Calculated properties

We ran DFT (r2SCAN) on GaCsTe2 (No. 15) and found that its volume is 42.0 Å³ per atom.
When CoFeLu2C2 (No. 47) is calculated with DFT (PBEsol), the bulk modulus is 150 GPa.
When Sc2YGe (No. 11) is calculated with DFT (r2SCAN), the volume is 23.8 Å³ per atom.
When VRhInO6 (No. 4) is calculated with DFT (r2SCAN), the calculated least direct gap is 0.24 eV.
When Mo2Fe3O9 (No. 4) is calculated with r2SCAN+U, the net magnetic moment is 0.14 μB per atom.
When AuV3Ba (No. 129) is calculated with DFT (r2SCAN), the volume is 21.7 Å³ per atom.
We ran DFT (r2SCAN) on NiFeSi (No. 216) and found that its shear modulus is 68 GPa and its Young's modulus is 178 GPa.
We ran r2SCAN+rVV10 on TaFe3Se5 (No. 2) and found that its largest atomic moment is 3.11 μB, its magnetisation is 0.00 T, its size of the spin polarisation at Fermi level is 0.00 % and its lead of parallel spins over the best other order is -176 meV per magnetic atom.
When FeZn (P4/mmm) is calculated with DFT (r2SCAN), the magnetisation μ0M in r2SCAN is 1.18 T.
When NaBrF2 (No. 166) is calculated with GW (G₀W₀@HSE06), the calculated band gap is 6.11 eV.
When CuY3O5 (No. 11) is calculated with DFT (r2SCAN), the volume is 14.3 Å³ per atom.
We ran r2SCAN+rVV10 on Cu2LaSb2 (No. 129) (no spin) and found that its formation energy is -0.58 eV per atom.
We ran DFT (r2SCAN) on Ni4Cr3V9 (No. 111) and found that its largest atomic moment is 2.33 μB, its magnetisation is 0.01 T and its size of the spin polarisation at Fermi level is 5 %.
When Sn3GeTe4 (No. 8) is calculated with r2SCAN+rVV10, the formation energy is -0.22 eV per atom.
We ran r2SCAN+rVV10 on stannite copper magnesium tin sulfide and found that its net magnetic moment is 0.00 μB per atom.
We ran DFT (r2SCAN) on LaMgSi2 (P-3m1) and found that its density is 3.87 g/cm³, its energy above competing phases is 150 meV/atom, its cohesive energy is 4.22 eV/atom and its states at Fermi level is 0.33 per eV per atom.
We ran r2SCAN+rVV10 on Hf3P2S3 (No. 63) and found that its formation energy is -1.39 eV per atom.
We ran DFT (r2SCAN) on Fe2SiO4 (I-42d) and found that its volume is 11.7 Å³ per atom. Measurements on Fe2SiO4 (Pnma) find a volume of 10.78 Å³/atom (296 K, diffraction).
We ran DFT (r2SCAN) on Ca2Li3SbO6 (No. 12) and found that its shear modulus is 46 GPa and its Young's modulus is 116 GPa.
When Nb2Fe3Si (P63/mmc) is calculated with DFT (r2SCAN), the bulk modulus is 179 GPa.
When LiBe4N3 (P3m1) is calculated with hybrid DFT (HSE06), the calculated band gap is 3.60 eV.
We ran DFT (r2SCAN) on Ta2NdRbO6 (No. 51) and found that its density is 8.72 g/cm³, its energy above competing phases is 128 meV/atom and its states at Fermi level is 0.32 per eV per atom.
When BiTlKF6 (No. 65) is calculated with DFT (r2SCAN), the formation energy is -2.50 eV per atom.
We ran DFT (r2SCAN) on the (1 0 5) Mn2MgCa2P2O2 surface (No. 139) (remark: perhaps lowered by a distortion) and found that its surface energy is 1.25 J/m².
When Tl10Se4S (No. 85) is calculated with HSE06+D3, the calculated least direct gap is 0.37 eV and the density is 9.04 g/cm³.
We ran r2SCAN+U on NiB2O4 (nickel metaborate) (No. 15) and found that its formation energy is -2.15 eV per atom.
When K2Ba2Fe3Ru5As4P4 (Cmm2) is calculated with DFT (PBEsol), the largest atomic moment is 1.17 μB, the magnetisation is 0.00 T and the size of the spin polarisation at Fermi level is 0.00 %.
When the (21-30) surface of Fe3Ni (P63/mmc) is calculated with DFT (r2SCAN), the surface energy is 2.23 J/m².
When MoFeCl6 (No. 189) is calculated with r2SCAN+U+rVV10, the shear modulus is 6 GPa and the Young's modulus is 17 GPa.
We ran DFT (r2SCAN) on Fe4LiNa3O12 (No. 146) and found that its net magnetic moment is 0.00 μB per atom.
We ran DFT (r2SCAN) on Zn2Y2O5 (No. 14) and found that its volume is 13.5 Å³ per atom.
When GeO2 (germanium dioxide) (No. 14) is calculated with hybrid DFT (HSE06), the volume is 9.1 Å³ per atom. In the lab, GeO2 (P42/mnm) shows a volume of 9.26 Å³/atom (diffraction).